First-principles data

PET-OMat-S+D3(BJ) (machine-learned potential) predicts that Li₄CuNBrCl in Imm2 ((010) in-plane biaxial strain of +1%, no out-of-plane cell relaxation) has a strain energy of 1.411 meV atom⁻¹ and a mean in-plane stress σ_∥ (positive = tensile) of 1.377 GPa.
PBEsol gives Ti2NbV3N6 in R3 a lowest q = 0 optical phonon frequency ν_opt (minus sign if imaginary) of 193.2 1/cm, a phonon contribution to the basal-plane electrical resistivity at 300 K of 31.00 micro-ohm cm, a phonon resistivity ρ_ph parallel to c at T = 300 K of 38.18 micro-ohm cm, an EPC constant λ of 0.354 and an electron mean free path λ (300 K) of 4.323 nm.
In the lab, CaZrO3 (orthorhombic perovskite, Pnma) shows a refractive index of 2.06 (at 589 nm, greatest principal value). PBEsol predicts that CaZrO₃ in R-3c has a lowest q = 0 optical phonon frequency ν_opt (minus sign if imaginary) of -141.0 1/cm, an average ε_∞ of 4.648, an orientationally averaged refractive index in the long-wavelength limit of 2.156 and a birefringence (n_e − n_o) of -0.041.
HSE06 gives Ga₄Al₃PAs₆ in R3m (uniaxial strain ∥ [0001]: -3%) a mean lateral strain ε_lat of 0.599 %.
LDA gives Zr₄SbC₂As in P-6m2 a formation energy of -1.01 eV/atom.
r2SCAN+D3(BJ) gives HfZrS₂Te₂ in Cm ((100) in-plane biaxial strain of +2%, no out-of-plane cell relaxation) a lowest q = 0 optical phonon frequency ν_opt (minus sign if imaginary) of 60.00 1/cm.
PET-OMAD-S+D3(BJ) (machine-learned potential) predicts that MgBi4O8 in P-1 (-2% biaxial strain in the (001) plane) has a cell volume per atom of 14.3 A^3/atom.
HSE06 gives Rh₃Zn₅ in Cmmm (remark: doubtful: it includes the strain energy of another functional's geometry) a formation energy of -0.52 eV/atom.
rev-vdW-DF2 predicts that h-BN ([1-100] axis strained by +3.6%, remaining dimensions unchanged) has a strain energy of 29.81 meV atom⁻¹ and a uniaxial normal stress (compression negative) of 28.96 GPa.
HSE06 predicts that TiZn₂Ga in P4/mmm has a cell volume per atom of 14.9 A^3/atom.
PBEsol gives Au₂AgZn in R-3m (in the unit cell of Au₂AgAl) a ρ_0λ within the basal plane of 10.59 10⁻¹⁶ Ω m² and a (ρλ)_c of 9.322 10⁻¹⁶ Ω m².
SOGGA11 predicts that TiZr₂Si₂ in P4/mbm has a cell volume per atom of 18.3 A^3/atom.
r2SCAN gives In₆AlAs₆Sb in R3m (under 2 GPa) a cell volume per atom of 27.6 A^3/atom.
r2SCAN+rVV10 predicts that Au₂In in Fd-3m has a cell volume per atom of 19.9 A^3/atom.
PBEsol gives Ga₃PAsSb in Cm a m_h* (harmonic average over directions) of 0.074 m_0, a G_H of 40.98 GPa, a polycrystalline Young's modulus (Hill) of 102.0 GPa, a ν_VRH of 0.244 and a Vickers hardness H_V from an empirical formula of 6.188 GPa.
HSE12s predicts that TiNiAg in I4mm has a calculated E_gap of 0.00 eV.
rMS-RPBEl gives PtAu2Cu4 in I4/mmm a cell volume per atom of 15.0 A^3/atom.
HSE06 gives Mo₈SiGe₃ in P422 a calculated E_gap of 0.00 eV.
PET-OMAD-S (machine-learned potential) predicts that In₂B₃P₃As₂ in R3m has a cell volume per atom of 16.8 A^3/atom.
PBEsol gives Sc2S3 in C2/m (-1.5% uniaxial strain along [010]) (remark: doubtful) a static dielectric constant ε_0 of 20.6.
MACE-MPA-0 (machine-learned potential) gives Sc₂TiCu₃ in Cmmm (remark: without LO-TO splitting) a maximum zone-center phonon frequency (no LO-TO splitting) of 189 1/cm.
MACE-MPA-0 (machine-learned potential) gives RuSn₄P₄ in P1 a formation energy of -0.14 eV/atom.
As measured, NaO2Cl (C2/c) has b = 6.442 Å (diffraction, on the paper's own axes). As measured, unstrained NaO2Cl (C2/c) has a density of 2.468 g/cm³. r2SCAN predicts that NaO₂Cl in C2/c (uniaxial strain ∥ [001]: +0.5%) has a unit-cell edge length a of 6.509 angstrom, a b of 6.384 angstrom, a cell length c of 6.463 angstrom, a ρ of 2.544 g cm⁻³, an average distance from each atom to its closest neighbor of 1.779 angstrom and a shortest Na nearest-neighbour distance of 2.395 angstrom.
r2SCAN gives InGa₆P₇ in R3m (remark: doubtful) a m_e* of 0.21 m_0.
r2SCAN gives HfTiSi₂ in Pmn2₁ a room-temperature resistivity of 21.9 micro-ohm cm.
LDA gives Cu₂HgPbTe₄ in I-42m a cell volume per atom of 29.7 A^3/atom.
OFR2 predicts that ZrV4W in F-43m has a cell volume per atom of 15.0 A^3/atom.
evGW@r2SCAN gives BaMg2Se3 in Immm a calculated E_gap of 3.22 eV.
PBEsol+D3(BJ) predicts that Sn2Pb3Si3 in Cmm2 (+1% biaxial strain in the (001) plane, other dimensions held) has a calculated E_gap of 0.00 eV.
SevenNet-0 (machine-learned potential) gives WRuIrRh in Pmmm (remark: without LO-TO splitting) a maximum zone-center phonon frequency (no LO-TO splitting) of 153 1/cm.
HSEsol predicts that CoNi₂Ga in P4/mmm (uniaxial strain ∥ [001]: -3%) has an electronic density of states near the Fermi level (within about 0.2 eV) of 0.363 states/eV per atom, an electron spin polarization in an energy window around E_F of -49.06 %, a maximum site-projected spin moment of 1.902 Bohr magnetons, a strain energy of 16.13 meV atom⁻¹ and a uniaxial normal stress (compression negative) of -3.150 GPa.
WC gives CrB-type YSi in Cmcm (-1.5% uniaxial strain along [010]) an electronic density of states near the Fermi level (within about 0.2 eV) of 0.519 states/eV per atom, a Fermi-surface average of v_F of 4.407 10⁵ m/s, a strain energy of 3.215 meV atom⁻¹ and a uniaxial normal stress (compression negative) of -3.214 GPa.